Calculated properties

Formula; Symmetry; Case; Theory; Remark; Result; experimental value
Al8P2As4BiSb; I-42m; -; r2SCAN meta-GGA; -; "mass density 3.929 g cm⁻³; average nearest-neighbor distance 2.472 Å; cell length a 5.769 Å; lattice parameter c 23.07 Å; mean bond length between the Al site and its 4 nearest neighbours 2.500 Å"; -
ZrPt7; Fm-3m; -; r2SCAN meta-GGA; -; "mass density 19.08 g cm⁻³; average nearest-neighbor distance 2.819 Å; cell length a 7.974 Å; mean bond length between the Zr site and its 12 nearest neighbours 2.819 Å"; -
V4PbC2As; P-6m2; -; r2SCAN meta-GGA; -; "mass density 8.180 g cm⁻³; average nearest-neighbor distance 2.227 Å; cell length a 3.128 Å; lattice parameter c 12.22 Å; mean bond length between the Pb site and its 12 nearest neighbours 3.043 Å"; -
RbAlSbH; P63mc; -; HSE06 hybrid DFT; -; "mass density 3.536 g cm⁻³; average nearest-neighbor distance 2.215 Å; cell length a 4.405 Å; lattice parameter c 13.15 Å; mean bond length between the Sb site and its 3 nearest neighbours 2.697 Å"; -
CuSn2Zn3O6; P4mm; -; r2SCAN+D3(BJ); -; "mass density 5.495 g cm⁻³; average nearest-neighbor distance 2.018 Å; cell length a 3.869 Å; lattice parameter c 11.97 Å; mean bond length between the Cu site and its 4 nearest neighbours 1.963 Å"; -
ZrHf3Si3Ge; Pm; -; r2SCAN meta-GGA; -; "mass density 9.402 g cm⁻³; average nearest-neighbor distance 2.584 Å; cell length a 5.279 Å; length of lattice vector b 3.752 Å; lattice parameter c 7.468 Å; lattice angle β of the conventional cell 110.7 degrees"; -
HfPt2; I4/mmm; -; r2SCAN meta-GGA; -; "mass density 18.34 g cm⁻³; average nearest-neighbor distance 2.788 Å; cell length a 3.439 Å; lattice parameter c 8.710 Å; mean bond length between the Hf site and its 12 nearest neighbours 2.935 Å"; -
Ba2SrHf3O9; Cmmm; -; GGA-PBEsol; -; "mass density 8.190 g cm⁻³; average nearest-neighbor distance 2.230 Å; cell length a 5.842 Å; length of lattice vector b 17.51 Å; lattice parameter c 4.129 Å; mean bond length between the Hf site and its 6 nearest neighbours 2.065 Å"; -
Sc6Sb4SeS; C2; -; r2SCAN meta-GGA; -; "mass density 5.131 g cm⁻³; average nearest-neighbor distance 2.792 Å; cell length a 7.036 Å; length of lattice vector b 12.12 Å; lattice parameter c 6.978 Å; lattice angle β of the conventional cell 109.3 degrees"; -
Ba2IrCoCd4; Amm2; -; GGA-PBEsol; -; "mass density 8.296 g cm⁻³; average nearest-neighbor distance 2.799 Å; cell length a 8.037 Å; length of lattice vector b 4.407 Å; lattice parameter c 11.03 Å; mean bond length between the Co site and its 6 nearest neighbours 2.720 Å"; -
TaAs2PO10; Fmmm; P = 8 GPa; r2SCAN meta-GGA; -; "mass density 6.591 g cm⁻³; average nearest-neighbor distance 1.721 Å; mean bond length between the P site and its 6 nearest neighbours 1.671 Å"; -
Ti5VRhNi; Pmm2; -; GGA-PBEsol; -; "mass density 6.487 g cm⁻³; average nearest-neighbor distance 2.467 Å; cell length a 4.893 Å; length of lattice vector b 4.913 Å; lattice parameter c 4.812 Å; mean bond length between the Ti site and its 14 nearest neighbours 2.832 Å"; -
C6H6FNO; P21; -; rVV10; -; "mass density 1.384 g cm⁻³; average nearest-neighbor distance 1.153 Å; cell length a 3.956 Å; length of lattice vector b 7.582 Å; lattice parameter c 10.29 Å; lattice angle β of the conventional cell 98.90 degrees"; -
Zr3Ru3Si2Ge; P-62c; -; r2SCAN meta-GGA; -; "mass density 8.109 g cm⁻³; average nearest-neighbor distance 2.586 Å; cell length a 6.734 Å; lattice parameter c 7.358 Å"; -
KHSe; P21/m; -; GGA-PBEsol; -; "mass density 2.678 g cm⁻³; lattice parameter c 6.720 Å; mean bond length between the K site and its 10 nearest neighbours 3.276 Å"; -
TiMoRuCo3; R3m; -; r2SCAN meta-GGA; -; "mass density 9.257 g cm⁻³; average nearest-neighbor distance 2.475 Å; cell length a 4.690 Å; lattice parameter c 11.91 Å; mean bond length between the Ti site and its 16 nearest neighbours 2.816 Å"; -
Ta5CoSi2; P-4m2; -; r2SCAN meta-GGA; -; "mass density 13.56 g cm⁻³; average nearest-neighbor distance 2.560 Å; cell length a 5.043 Å; lattice parameter c 4.909 Å; mean bond length between the Ta site and its 14 nearest neighbours 2.903 Å"; -
Sc3RhCo2; I4/mmm; I4/mmm order with 56% unlike pairs; GGA-PBEsol; -; "mass density 6.489 g cm⁻³; average nearest-neighbor distance 2.690 Å; cell length a 4.411 Å; lattice parameter c 18.71 Å"; -
Ni3Co4Ga; P4/mmm; -; GGA-PBEsol; -; "mass density 9.328 g cm⁻³; average nearest-neighbor distance 2.442 Å; cell length a 3.454 Å; lattice parameter c 7.186 Å; mean bond length between the Ni site and its 8 nearest neighbours 2.460 Å"; -
CsPbH; P21/m; -; GGA-PBEsol; -; "mass density 5.520 g cm⁻³; average nearest-neighbor distance 2.242 Å; cell length a 5.779 Å; length of lattice vector b 4.903 Å; lattice parameter c 7.762 Å; lattice angle β of the conventional cell 111.0 degrees"; -
RbNa2MnO4; I-4; -; HSE06 hybrid DFT; -; "mass density 3.042 g cm⁻³; average nearest-neighbor distance 1.988 Å; cell length a 5.130 Å; lattice parameter c 10.39 Å; mean bond length between the Mn site and its 4 nearest neighbours 1.689 Å"; -
Cu2CaGeTe4; Aem2; -; GGA-PBEsol; -; "mass density 5.598 g cm⁻³; average nearest-neighbor distance 2.615 Å; cell length a 8.213 Å; length of lattice vector b 9.091 Å; lattice parameter c 11.92 Å"; -
AuTlTe2; I-42d; -; GGA-PBEsol; -; "mass density 8.105 g cm⁻³; average nearest-neighbor distance 2.750 Å; cell length a 6.433 Å; lattice parameter c 13.00 Å; mean bond length between the Au site and its 4 nearest neighbours 2.702 Å"; -
B7P2AsSb4; R3m; -; r2SCAN meta-GGA; -; "mass density 5.300 g cm⁻³; average nearest-neighbor distance 2.099 Å; cell length a 3.538 Å; lattice parameter c 60.66 Å; mean bond length between the B site and its 4 nearest neighbours 2.168 Å"; -
SrSc2ZrO6; P4/mmm; -; HSE06 hybrid DFT; -; "mass density 4.845 g cm⁻³; average nearest-neighbor distance 2.124 Å; cell length a 3.928 Å; lattice parameter c 8.102 Å; mean bond length between the Zr site and its 12 nearest neighbours 2.613 Å"; -
Co2NiIr2Al5; P-1; P-1 configuration; r2SCAN meta-GGA; -; "mass density 9.365 g cm⁻³; average nearest-neighbor distance 2.481 Å; cell length a 6.471 Å; length of lattice vector b 6.523 Å; lattice parameter c 6.539 Å"; -
UNiGa5; P4/mmm; -; GGA-PBEsol; not the ground state; "mass density 9.175 g cm⁻³; average nearest-neighbor distance 2.594 Å; cell length a 4.180 Å; lattice parameter c 6.684 Å; mean bond length between the Ni site and its 8 nearest neighbours 2.465 Å"; a = 4.231, c = 6.774 Å (diffraction)
LuCo2Ni; P4/mmm; -; GGA-PBEsol; -; "mass density 11.03 g cm⁻³; average nearest-neighbor distance 2.614 Å; cell length a 3.697 Å; lattice parameter c 3.872 Å; mean bond length between the Co site and its 12 nearest neighbours 2.656 Å"; -
Fe2AsO; Imma; -; GGA-PBEsol; -; "mass density 5.804 g cm⁻³; average nearest-neighbor distance 2.091 Å; cell length a 4.489 Å; length of lattice vector b 4.490 Å; lattice parameter c 11.51 Å; mean bond length between the As site and its 20 nearest neighbours 3.251 Å"; -
Mg3ZnSTeSe2; Amm2; -; GGA-PBEsol; -; "mass density 3.664 g cm⁻³; average nearest-neighbor distance 2.519 Å; cell length a 4.161 Å; length of lattice vector b 8.410 Å; lattice parameter c 11.81 Å; mean bond length between the Mg site and its 4 nearest neighbours 2.594 Å"; -
TiOF2 (titanium oxyfluoride); P4/mmm; -; r2SCAN meta-GGA; -; "mass density 3.014 g cm⁻³; average nearest-neighbor distance 1.895 Å; cell length a 3.911 Å; lattice parameter c 3.668 Å; mean bond length between the Ti site and its 6 nearest neighbours 1.915 Å"; TiOF2 (cubic, Pm-3m): density 3.09 g/cm³ (X-ray diffraction)
RuTeSe; P2/m; -; r2SCAN meta-GGA; -; "mass density 8.123 g cm⁻³; average nearest-neighbor distance 2.543 Å; cell length a 5.162 Å; length of lattice vector b 3.914 Å; lattice parameter c 6.235 Å; lattice angle β of the conventional cell 92.98 degrees"; -